DFT results

At the PET-MAD-S 1.6 (machine-learned potential) level, trigonal aluminum molybdenum carbide AlMoC [No. 157] shows a stiffness matrix element C44 of 83.62 GPa.
According to RPBE, orthorhombic hafnium tungsten oxide HfWO5 [No. 31] (under uniaxial strain of -1% in the [100] direction) (remark: doubtful) has a hole conductivity effective mass (directional harmonic mean) of 1.582 mₑ.
According to r²SCAN+D3(BJ), Ga4TeSe2S [P3m1] has a lowest optical phonon frequency at Γ (imaginary shown as negative) of -31.40 cm^-1.
According to PBE+D3(BJ), trigonal hafnium tin sulfide HfSnS4 [No. 164] (ε_biax = -1.2% in the (0001) plane) has a strain component in the direction normal to (0001) of 0.639 %.
At the r²SCAN level, R-phase bismuth iron oxide shows a highest spin moment of any atom of 4.000 μ_B. Measurements on it find an ordered moment of 3.7 μB (perovskite, for Fe, neutron diffraction).
According to PET-MAD-S 1.6+D3(BJ) (machine-learned potential), ferroelectric lithium metaniobate [No. 161] has an average volume per atom of 10.4 Å^3/atom. Measurements on it find a volume of 10.55 Å³/atom (diffraction).
According to PBE+U, Rb2VTe3O12 [R-3m] has a highest spin moment of any atom of 0.970 μ_B.
At the rev-vdW-DF2 level, ZnGeO2 [Cm] (on the lattice of SnGeO2) shows a hole conductivity effective mass (directional harmonic mean) of 1.418 mₑ.
According to PET-MAD-S 1.6 (machine-learned potential), hexagonal Ba2Hf2P3I3 [No. 187] has an average volume per atom of 32.6 Å^3/atom.
At the WC level, gallium monoarsenide shows an average volume per atom of 22.7 Å^3/atom. In experiments on GaAs (F-43m), the volume is 22.59 Å³/atom (diffraction).
According to HSE, Cd4SeSTe2 [Pm] has a calculated band gap of 0.71 eV.
At the PBEsol+D3(BJ) level, trigonal CuSb2GaSe5 [No. 156] shows a N(E) within ~0.2 eV of EF of 0.203 states/eV per atom.
At the rigid-ion Morse (force field) level, tetragonal strontium zirconium tin oxide Sr2ZrSnO6 [No. 123] shows an average volume per atom of 13.9 Å^3/atom.
According to GGA-PBEsol, orthorhombic tantalum niobium phosphide TaNbP2 [No. 44] has an E − E(C2 ordering) of -0.515 meV per atom.
According to GGA-PBE, Al4P3As [R3m] has a lattice parameter along the a axis of 3.932 angstrom, a c-axis length of 38.53 angstrom, a calculated density of 2.663 g/cm3, a mean NN distance of 2.393 angstrom, a shortest P nearest-neighbour distance of 2.383 angstrom and a maximum first-shell P–neighbour separation r_max of 2.399 angstrom.
According to r²SCAN, orthorhombic palladium cobalt germanide Pd5CoGe3 [No. 38] has an average volume per atom of 14.5 Å^3/atom.
At the GGA-PBE level, trigonal mercury(II) sulfide [No. 154] (fixed HgSe cell) (remark: without LO-TO splitting) shows a highest optical phonon frequency at Γ of 344 cm^-1. As measured, unstrained HgS (cinnabar, P3121) has a highest zone-centre phonon of 347.6 cm⁻¹ (powder, Raman spectroscopy).
At the CHGNet 0.3.0 (machine-learned potential) level, HgZn3S4 [P-4m2] (+1.2% biaxial strain in the (001) plane) shows a strain energy Es of 0.865 meV per atom and an average in-plane normal stress (+ tensile, − compressive) of 0.560 GPa.
At the GGA-PBE level, cubic BaCaFeNbO6 [No. 216] (remark: doubtful) shows a magnetic moment per atom of 0.49 Bohr magnetons per atom.
At the GGA-PBEsol level, rhombohedral MnCo3PbGa3 intermetallic [No. 146] (ε_biax = -1% in the (0001) plane) (remark: doubtful) shows a N(E) within ~0.2 eV of EF of 0.380 states/eV per atom and a spin polarization near the Fermi level of -17.39 %.
According to PET-OMat-S (machine-learned potential), InGaAlAs3 [P3m1] has an average volume per atom of 25.6 Å^3/atom.
According to r²SCAN, tetragonal barium titanium tantalum oxide Ba2TiTaO6 [No. 123] (ε_biax = -2% in the (001) plane) has a N(E) within ~0.2 eV of EF of 0.213 states/eV per atom.
At the HSE06@PBE level, rhombohedral sodium bismuth zirconium oxide NaBiZr2O6 [No. 146] (ε_biax = +2% in the (10-10) plane) shows a calculated direct gap Eg,dir of 4.748 eV.
At the rev-vdW-DF2 level, rhombohedral MnBi2P2I2 [No. 166] (ε_biax = -1% in the (0001) plane) shows a magnetic moment per atom of 0.70 Bohr magnetons per atom.
According to TPSS, CdSnSe2 [P4mm] (remark: doubtful: it includes the strain energy of another functional's geometry) has a formation enthalpy of -0.29 eV/atom.
According to GFN1-xTB (tight binding), orthorhombic GaAl3PSbAs2 [No. 38] has an average volume per atom of 23.0 Å^3/atom.
According to SevenNet-l3i5+D3(BJ) (machine-learned potential), monoclinic sodium zinc hafnium oxide Na2ZnHfO4 [No. 12] (+1.2% [010]/[100] shear strain) has a lowest optical phonon frequency at Γ (imaginary shown as negative) of 103.3 cm^-1.
According to PET-OMat-S (machine-learned potential), orthorhombic niobium titanium molybdenum oxide Nb2TiMoO8 [No. 47] (remark: doubtful: it relaxed to a cell whose proportions differ from the given one's by over 8%) has a bulk elastic modulus of 203 GPa.
At the r²SCAN level, rhombohedral lanthanum vanadium trioxide [No. 167] (fixed LaNiO3 cell) shows a N(E) within ~0.2 eV of EF of 0.500 states/eV per atom, a spin polarization near the Fermi level of 100 % and a highest spin moment of any atom of 1.770 μ_B. Experiment gives unstrained LaVO3 (distorted perovskite) an ordered moment of 1.3 μB (for V, 4.2 K, neutron diffraction).
At the r²SCAN+D3(BJ) level, monoclinic Sb4S3Te3 [No. 10] shows a formation enthalpy of -0.19 eV/atom.
According to GGA-PBE, hexagonal zirconium iron germanide Zr2Fe3Ge [No. 194] (under uniaxial strain of +1% in the [0001] direction) has a N(E) within ~0.4 eV of EF of 0.631 states/eV per atom, a spin polarization near the Fermi level of -5.86 %, a highest spin moment of any atom of 1.791 μ_B, a strain energy Es of 1.075 meV per atom and a longitudinal stress in uniaxial tension (+) or compression (−) of 2.259 GPa.
At the GGA-PBE level, Pb2SnSeTe2 [P-3m1] shows a stiffness matrix element C33 of 62.42 GPa, a stiffness matrix element C44 of 39.73 GPa, a Poisson's ratio from the Hill-averaged bulk and shear moduli of 0.242, an aggregate compressional wave velocity VP of 3.227 km/s, an aggregate shear-wave velocity VS of 1.883 km/s and an elastic-constant Debye temperature TD of 194.3 K.